First-principles data

Formula	Space group	System	Functional	Remark	Result	experiment
WSi2	Cccm	no spin	r2SCAN	-	formation energy -0.29 eV atom⁻¹	WSi2 (I4/mmm): formation enthalpy = -91.8 kJ/mol
CsGd2CuS4	Cmcm	-	r²SCAN+rVV10	without scattering by spins	κ_L along a at 300 K (BTE, r2SCAN) 4.73 W/(m·K); lattice thermal cond. κ_latt ∥ b (T = 300 K, r2SCAN, Boltzmann eq.) 2.82 W/(m·K); lattice contribution to the c-axis thermal conductivity at 300 K from Boltzmann transport theory at the r2SCAN level 2.91 W/(m·K); isotope-pure κ_ph at T = 300 K, averaged over directions (BTE, r2SCAN) 3.52 W/(m·K); lattice thermal conductivity along the most conductive direction at 300 K (BTE, r2SCAN) 4.73 W/(m·K)	-
Cr3C2N	P-62m	(21-30) surface, no spin	r2SCAN	-	surface energy γ 3.77 J/m^2	-
Ca2FePdH6	C2/m	-	HSE06	-	theoretical bandgap 1.74 eV	-
ordered Cs0.5K0.5InSb4	Pmn21	-	phonons at Γ and the response to a field (r²SCAN+rVV10)	-	static permittivity entered in the AMSET transport calculation 12.8; effective polar-mode energy E_po 13 meV	-
LaBiMgSiO6	R3	-	r2SCAN	-	bulk modulus B 155 GPa	-
A-La2O3	-	-	HSE06	-	mean atomic volume 16.3 Å3/atom	La2O3 (Ia-3): volume = 18.62 Å³/atom (diffraction)
CaPd6CdC	P4mm	-	r2SCAN	-	net magnetic moment μ 0.00 μB per atom	-
RbZn2Sb2	I4/mmm	-	r2SCAN	-	volumetric mass density 5.27 g/cc; energy above the lowest-energy combination of other phases -3 meV/atom; cohesive energy of the solid 2.10 eV atom⁻¹; D(E_F) 0.21 per eV per atom	-
CdAsP	Pna21	-	r²SCAN+rVV10	-	volumetric mass density 4.85 g/cc; energy above the lowest-energy combination of other phases 34 meV/atom; cohesive energy of the solid 2.77 eV atom⁻¹	-
Fe3Co9Si4	Cmmm	-	r2SCAN	-	mean atomic volume 10.8 Å3/atom	-
Cu2Mg2Hg3CdGa2Te10	C2	-	HSE06	-	theoretical bandgap 1.16 eV	-
Mg5CdS6	C2/m	-	HSE06	-	theoretical minimum vertical gap between the valence and conduction bands 3.08 eV; volumetric mass density 3.27 g/cc; energy above the lowest-energy combination of other phases 35 meV/atom	-
Sr2Nb2O7	Cmc21	-	r2SCAN	-	mean atomic volume 13.9 Å3/atom	volume = 13.58 Å³/atom (diffraction)
YNbN2	P63/mmc	temperature: 300	Boltzmann equation in r²SCAN	without scattering by electrons	average κ_L at 300 K (BTE, r2SCAN) 80.84 W/(m·K); worst-direction phonon thermal conductivity k_ph at 300 K (Boltzmann transport, r2SCAN) 57.17 W/(m·K); ratio of κ_L in the most conductive direction to that in the least conductive at 300 K (Boltzmann transport, r²SCAN) 1.62	-
BeSiF6	R-3	-	r2SCAN	-	formation energy -3.33 eV atom⁻¹	-